Calculated properties

When Cu2PbTe3 [Cm] is calculated with HSE06, the theoretical band gap E_g is 0.00 eV.
When TaMo₆ [R3̄] is calculated with HSE12, the theoretical band gap E_g is 0.00 eV.
When Rb₂NaIrBr₆ [P3̄m1] is calculated with HSE06, the theoretical band gap E_g is 3.24 eV.
When a beta-molybdenum digermanide(100) slab [I4/mmm] (9.9 Å film) is calculated with LDA, the theoretical band gap E_g is 0.00 eV. Experiment gives bulk MoGe2 (phase not stated) a band gap of 0 eV (metallic, no gap).
When SrCaNiZn [R3m] is calculated with PBEsol, the theoretical band gap E_g is 0.00 eV.
We ran HISS on a BeZnS₂(010) slab [Cm] (7.2 Å film) and found that its theoretical band gap E_g is 4.68 eV.
When Cs₂Zn₂STe₂ [C2/m] is calculated with r2SCAN, the theoretical band gap E_g is 1.83 eV.
When a CaPdNiP₂(100) slab [I4̄m2] (6.0 Å film) is calculated with HSE06, the theoretical band gap E_g is 0.00 eV.
We ran HSE12s on a MgInAl(100) slab [P4/nmm] (6.2 Å film) and found that its theoretical band gap E_g is 0.00 eV.
We ran HISS on the (0001) surface of GeSi5 [R32] (12.7 Å film, hydrogen-capped) and found that its theoretical band gap E_g is 1.55 eV.
We ran HSEsol on InAlBSb₃ [Cm] and found that its theoretical band gap E_g is 0.19 eV.
We ran HISS on the (100) surface of CaMnIrGe2 [I-4m2] (4.0 Å film) and found that its theoretical band gap E_g is 0.00 eV.
When an iron monoaluminide(001) slab [Imma] (12.2 Å film) is calculated with HSE06, the theoretical band gap E_g is 0.00 eV. Measurements on bulk FeAl (Pm-3m) find a band gap of 0 eV (metallic, no gap).
When a MgLaCuGa₂(100) slab [I4̄m2] (8.5 Å film) is calculated with HSE06, the theoretical band gap E_g is 0.00 eV.
We ran HSE06 on a BaCaSi(010) slab [Pnma] (12.5 Å film) and found that its theoretical band gap E_g is 0.61 eV.
We ran HSE06 on an Ir₂NiO₆(001) slab [P4₂/mnm] (4.6 Å film) (remark: doubtful) and found that its theoretical band gap E_g is 0.70 eV.